Calculated properties

## AgBa₂O₄ (space group I4/mmm)
DFT-r2SCAN results
lattice parameter a: 4.160 Å
lattice parameter c: 13.05 Å
D_calc: 6.563 g/cm3
average nearest-neighbour interatomic distance: 2.222 Å

## GaPPt₅ (space group P4/mmm)
DFT-r2SCAN results
lattice parameter a: 3.913 Å
lattice parameter c: 6.888 Å
D_calc: 16.94 g/cm3
average nearest-neighbour interatomic distance: 2.528 Å
shortest Pt–neighbor distance in the first coordination shell: 2.432 Å
maximum distance from Pt to its first-shell neighbors: 2.797 Å
experiment: a = 3.9, c = 6.856 Å (tetragonal 1-5-1 layered structure, 300 K, synchrotron powder XRD)

## ordered Sn₀.₅Ge₀.₅ (space group R-3m), biaxially strained by +1% in the (0001) plane
DFT-r2SCAN results
lattice parameter a: 4.377 Å
lattice parameter c: 21.38 Å
D_calc: 5.372 g/cm3
average nearest-neighbour interatomic distance: 2.638 Å
shortest Sn–neighbor distance in the first coordination shell: 2.652 Å
maximum distance from Sn to its first-shell neighbors: 2.764 Å

## GaAl5N5P (space group P3m1), +2% biaxial strain in the (0001) plane
DFT-PBEsol results
lattice parameter a: 3.274 Å
lattice parameter c: 15.62 Å
D_calc: 3.501 g/cm3
average nearest-neighbour interatomic distance: 1.947 Å
shortest P–neighbor distance in the first coordination shell: 2.206 Å
maximum distance from P to its first-shell neighbors: 2.388 Å

## MgO (space group Fm-3m), +1.5% uniaxial strain along [111]
DFT-r2SCAN results
lattice parameter a: 4.210 Å
D_calc: 3.587 g/cm3
average nearest-neighbour interatomic distance: 2.105 Å
shortest Mg–neighbor distance in the first coordination shell: 2.105 Å
maximum distance from Mg to its first-shell neighbors: 2.105 Å
strain averaged over the two transverse directions: -0.201 %
experiment: unstrained MgO (Fm-3m): density 3.579 g/cm³ (single crystal, 298 K); unstrained MgO (face-centred cubic, Fm-3m): a = 4.213 Å

## GaInO₄Zn (space group R3m), under 10 GPa pressure
DFT-r2SCAN results
lattice parameter a: 3.258 Å
lattice parameter c: 25.32 Å
D_calc: 6.720 g/cm3
average nearest-neighbour interatomic distance: 1.948 Å
shortest O–neighbor distance in the first coordination shell: 1.881 Å
maximum distance from O to its first-shell neighbors: 2.160 Å
experiment: GaInO4Zn (amorphous): density 5.9 g/cm³ (film, X-ray reflectivity)

## Al3Ga2Sb2As3 (space group Cm)
DFT-HSE06 results
lattice parameter a: 13.77 Å
unit-cell parameter b: 4.154 Å
lattice parameter c: 10.15 Å
D_calc: 4.530 g/cm3
average nearest-neighbour interatomic distance: 2.499 Å
angle between the a and c axes of the conventional cell: 119.6 degrees

## CdBe4SSe4 (space group I-4m2)
DFT-HSE06 results
lattice parameter a: 3.691 Å
lattice parameter c: 27.08 Å
D_calc: 4.468 g/cm3
average nearest-neighbour interatomic distance: 2.250 Å

## Ga3NPAs (space group P3m1), at 15 GPa
DFT-PBEsol results
lattice parameter a: 3.515 Å
lattice parameter c: 8.838 Å
D_calc: 5.779 g/cm3
average nearest-neighbour interatomic distance: 2.102 Å
shortest P–neighbor distance in the first coordination shell: 2.218 Å
maximum distance from P to its first-shell neighbors: 2.224 Å

## TiSiC2 (space group R3m), +1% uniaxial strain along [0001]
DFT-r2SCAN results
lattice parameter a: 3.177 Å
lattice parameter c: 16.19 Å
D_calc: 3.519 g/cm3
average nearest-neighbour interatomic distance: 1.937 Å
shortest C–neighbor distance in the first coordination shell: 1.910 Å
maximum distance from C to its first-shell neighbors: 2.100 Å

## wurtzite AsIn (space group P6₃mc)
DFT-r2SCAN results
lattice parameter a: 4.310 Å
lattice parameter c: 7.083 Å
D_calc: 5.529 g/cm3
average nearest-neighbour interatomic distance: 2.643 Å
shortest As–neighbor distance in the first coordination shell: 2.643 Å
maximum distance from As to its first-shell neighbors: 2.652 Å
experiment: a = 4.274 Å (wurtzite); AsIn (F-43m): density 5.67 g/cm³

## Ga₂MnTi (space group P4/mmm)
DFT-PBEsol results
lattice parameter a: 2.742 Å
lattice parameter c: 7.402 Å
D_calc: 7.229 g/cm3
average nearest-neighbour interatomic distance: 2.630 Å
average bond length from Ga to its 12 closest atoms: 2.702 Å

## CdSTe₂Zn₂ (space group C222)
DFT-r2SCAN results
lattice parameter a: 4.224 Å
unit-cell parameter b: 7.236 Å
lattice parameter c: 9.706 Å
D_calc: 5.938 g/cm3
average nearest-neighbour interatomic distance: 2.601 Å

## chalcopyrite MgP₂Sn, +3.6% uniaxial strain parallel to [110]
DFT-r2SCAN results
lattice parameter a: 6.008 Å
lattice parameter c: 11.24 Å
D_calc: 3.358 g/cm3
average nearest-neighbour interatomic distance: 2.528 Å
shortest Mg–neighbor distance in the first coordination shell: 2.552 Å
maximum distance from Mg to its first-shell neighbors: 2.582 Å

## Co₂Ge₂Lu (space group I4/mmm), -1.5% uniaxial strain parallel to [001]
DFT-r2SCAN results
lattice parameter a: 3.896 Å
lattice parameter c: 9.845 Å
D_calc: 9.738 g/cm3
average nearest-neighbour interatomic distance: 2.442 Å
shortest Ge–neighbor distance in the first coordination shell: 2.297 Å
maximum distance from Ge to its first-shell neighbors: 2.486 Å

## MnNb₂ (space group I4/mcm)
DFT-r2SCAN results
lattice parameter a: 6.200 Å
lattice parameter c: 5.105 Å
D_calc: 8.148 g/cm3
average nearest-neighbour interatomic distance: 2.620 Å
average bond length from Nb to its 15 closest atoms: 3.037 Å

## VCoSi (space group P63mc)
DFT-r2SCAN results
lattice parameter a: 3.847 Å
lattice parameter c: 5.679 Å
D_calc: 6.295 g/cm3
average nearest-neighbour interatomic distance: 2.317 Å

## ordered Cd₀.₄Zn₀.₆S₀.₆Te₀.₄ (space group R3m)
DFT-r2SCAN results
lattice parameter a: 4.132 Å
lattice parameter c: 51.41 Å
D_calc: 5.062 g/cm3
average nearest-neighbour interatomic distance: 2.451 Å

## Zn6S2TeSe3 (space group P1), +0.75% uniaxial strain along [001]
DFT-r2SCAN results
lattice parameter a: 6.896 Å
unit-cell parameter b: 6.915 Å
lattice parameter c: 6.969 Å
D_calc: 5.032 g/cm3
average nearest-neighbour interatomic distance: 2.395 Å
shortest Te–neighbor distance in the first coordination shell: 2.593 Å

## IrNiW₂ (space group Pmm2)
DFT-r2SCAN results
lattice parameter a: 2.726 Å
unit-cell parameter b: 4.349 Å
lattice parameter c: 4.753 Å
D_calc: 18.23 g/cm3
average nearest-neighbour interatomic distance: 2.669 Å

## Hf₂S₄SeSnTe (space group Cm)
r2SCAN+D3(BJ) results
lattice parameter a: 14.16 Å
unit-cell parameter b: 3.727 Å
lattice parameter c: 9.076 Å
D_calc: 5.871 g/cm3
average nearest-neighbour interatomic distance: 2.571 Å
angle between the a and c axes of the conventional cell: 106.8 degrees

## HfMo₃N₆Nb₂ (space group P312)
DFT-PBEsol results
lattice parameter a: 5.003 Å
lattice parameter c: 5.729 Å
D_calc: 9.843 g/cm3
average nearest-neighbour interatomic distance: 2.188 Å

## ordered CuIn₀.₅Al₀.₅S₂ (space group I-42m)
DFT-HSE06 results
lattice parameter a: 5.426 Å
lattice parameter c: 10.87 Å
D_calc: 4.123 g/cm3
average nearest-neighbour interatomic distance: 2.311 Å
shortest S–neighbor distance in the first coordination shell: 2.269 Å
maximum distance from S to its first-shell neighbors: 2.479 Å

## zircon-type HfO₄Si, biaxially strained by +2% in the (001) plane
DFT-r2SCAN results
lattice parameter a: 6.714 Å
lattice parameter c: 5.903 Å
D_calc: 6.755 g/cm3
average nearest-neighbour interatomic distance: 1.719 Å
shortest Hf–neighbor distance in the first coordination shell: 2.168 Å
maximum distance from Hf to its first-shell neighbors: 2.246 Å
experiment: HfO4Si (zircon-type tetragonal, I41/amd): a = 6.571, c = 5.972 Å (ceramic, 300 K, X-ray diffraction); unstrained HfO4Si (hafnon (zircon type), I41/amd): density 6.97 g/cm³